First-principles data

hexagonal VPd3 [P63/mmc], (0001)-plane biaxial strain: +0.75% by PBEsol+DMFT => calculated energy gap 0.00 eV
monoclinic Na2BiFeO4 [P2/m] by HSE06 => net spin moment 0.00 μB per atom
triclinic In2AlGaSe6 [P1], under uniaxial strain of +0.75% in the [001] direction by HSE06 => mean atomic volume 27.7 Å^3/atom
tetragonal ZrMnGe [I4/mmm], +2.25% axial strain along [001] at fixed cross-section by PBEsol => density of states N(E) averaged over approximately E_F ± 0.2 eV 0.729 states/eV per atom, spin polarisation of the electronic states near the Fermi level 20.35 %, largest local magnetic moment (spin contribution) 2.023 μB, MAE per atom (> 0 for easy axis) 0.128 meV atom⁻¹, magnetocrystalline anisotropy constant K (K > 0 for an easy axis) 1.259 MJ/m³, μ_orb of the most magnetic element 0.014 μB
tetragonal Pt5Sn2 [P4/mmm] by HISS => mean atomic volume 17.2 Å^3/atom
monoclinic TiRh2Al5 [Cm] by HSE12s => calculated energy gap 0.00 eV
orthorhombic MgHg3Se2Te2 [Cmm2], with the lattice vectors of MgCd3Se2Te2 by r2SCAN => photon energy at which the absorption coefficient reaches 10 μm⁻¹ 1.804 eV, optical reflectivity at a wavelength of 589 nm 33.57 %, index of refraction at 589 nm 3.382, index of refraction at 193 nm 2.099, imaginary part of the refractive index at 193 nm 1.917
tetragonal AgGaS2 [P-4m2], with the lattice vectors of AgGaSe2 by HSE06 => calculated energy gap 1.39 eV [observed: unstrained AgGaS2 (chalcopyrite, I-42d): band gap 2.7 eV (298 K)]
cubic NbFe2 [Fd-3m] by PBEsol => density of states N(E) averaged over approximately E_F ± 0.2 eV 1.367 states/eV per atom, spin polarisation of the electronic states near the Fermi level -2.82 %, Voigt–Reuss–Hill shear modulus 110.6 GPa, VRH Young's modulus 282.0 GPa, elastic stiffness coefficient c11 327.0 GPa, elastic stiffness coefficient c12 149.8 GPa
tetragonal PbCdSeTe [P-4m2] by r2SCAN => harmonic mean of the directional hole effective masses 0.594 m₀
InVO4 [Cmcm], at 10 GPa by r2SCAN => mean atomic volume 12.1 Å^3/atom [observed: InVO4 (Cmcm) at ambient pressure: volume 13.53 Å³/atom (diffraction)]
tetragonal Ti3Fe4Ga [P4/mmm] by PET-OMat-S (machine-learned potential) => lowest zone-centre optic mode frequency (negative when imaginary) 92.37 1/cm
hexagonal Hf4CdGaN2 [P-6m2] by PBEsol => mean atomic volume 15.7 Å^3/atom
orthorhombic Pt2Ag5Au5 [Pmmm], under uniaxial strain of +1% in the [010] direction by r2SCAN => longest Au–neighbour distance in the first coordination sphere 2.937 Å, average lateral strain -0.397 %
Au4CuZnGa2 [P4/mmm], on the lattice of Rh4CuZnGa2 by r2SCAN => mean nearest-neighbour distance 2.580 Å, mean Au-site bond distance (CN = 8) 2.582 Å
tetragonal WZn7 [I4/mmm] by PET-OMat-S (machine-learned potential) => lowest zone-centre optic mode frequency (negative when imaginary) 93.31 1/cm